1. ordered Cd₀.₂₅Zn₀.₇₅S (P3m1, #156), (0001) in-plane biaxial strain of +3%, no out-of-plane cell relaxation: PBE0@PBE computed smallest direct gap 3.208 eV; vs measured: Cd0.25Zn0.75S (alloy, P63mc): band gap = 3.2 eV (film, optical absorption)
2. ordered Sn₀.₂₅Ge₀.₇₅O₂ (C2/m, #12): GW (G₀W₀@PBE) computed smallest direct gap 3.513 eV
3. MgSnZn2O4 (C2/m): GGA-PBE computed smallest direct gap 1.276 eV
4. LaBiAl₂O₆ (R32, #155): r²SCAN computed smallest direct gap 3.322 eV